First-principles data

1. SnSe₂, 2D form: HSE06 theoretical minimum vertical band gap 1.889 eV
2. BaSr2Cl6 (space group P-6): HSE06@PBE theoretical minimum vertical band gap 5.899 eV
3. NaCl-type BaS, P = 2 GPa: r2SCAN theoretical minimum vertical band gap 2.605 eV [experiment: BaS (NaCl type, Fm-3m) at ambient pressure: smallest direct gap = 3.94 eV (single crystal, 2 K, direct gap at X point)]
4. Ge₉Si₇ (space group P3m1, No. 156): HSE06@PBE (remark: doubtful: the step to a band edge, which was taken from another method's bands, may not hold here) theoretical minimum vertical band gap 0.937 eV
5. GeSi₅N₈ (space group I4̄, No. 82): HSE06@PBE theoretical minimum vertical band gap 5.404 eV
6. cubic double perovskite Ba₂BiTaO₆, +2% uniaxial deformation along [001], cell otherwise fixed: HSE06@PBE theoretical minimum vertical band gap 3.854 eV [experiment: Ba2BiTaO6 (R-3): band gap = 3.2 eV (film, 40 nm, optical absorption)]
7. GeSiO₄ (space group Cmmm, No. 65), +2% uniaxial deformation along [100]: revPBE+D3(BJ) theoretical minimum vertical band gap 2.659 eV
8. ilmenite-type MgSnO₃: PBE0 theoretical minimum vertical band gap 5.135 eV